DFT results

GGA-PBEsol gives Ga5InB2P8 [No. 160] (remark: doubtful: the gap is so narrow that the bands may be crossed or inverted) a calculated direct band gap of 0.026 eV.
r2SCAN+D3(BJ) predicts that PtSnHfSe6 [No. 146] (+1.2% (0001) biaxial strain) has a calculated direct band gap of 1.262 eV.
r²SCAN predicts that Pb2SnS2Te [P-3m1] (at 6 GPa) (remark: doubtful: the gap is so narrow that the bands may be crossed or inverted) has a calculated direct band gap of 0.053 eV.
DSH predicts that GaPO4 [No. 82] (uniaxial strain ε = +0.5% along [110]) has a calculated direct band gap of 10.02 eV. Measurements on unstrained GaPO4 (P3121) find a band gap of 7.1 eV.
DD-r2SCANH predicts that Sn3Pt2S8Se2 [P3m1] (-1.5% uniaxial strain along [11-20]) has a calculated direct band gap of 2.188 eV.
HSE06 gives Ti2HfS2Se4 [No. 156] (constrained to the HfSn2S2Se4 lattice) a calculated direct band gap of 0.743 eV.
HSE06 predicts that Ga5InP6 [No. 157] has a calculated direct band gap of 2.067 eV.
HSE06 predicts that BaAg2S2 [I4/mmm] has a calculated direct band gap of 1.997 eV.
LDA predicts that KScC2O6 [R-3] has a calculated direct band gap of 3.743 eV.
DD-r2SCANH predicts that CsBrF2 [No. 58] (+1.5% (010) biaxial strain) has a calculated direct band gap of 8.081 eV.
LDA predicts that ScLuB2O6 [No. 148] (constrained to the LuAlB2O6 lattice) has a calculated direct band gap of 4.645 eV.
HSE06 gives Ag2NaKTe2 [No. 164] a calculated direct band gap of 1.309 eV.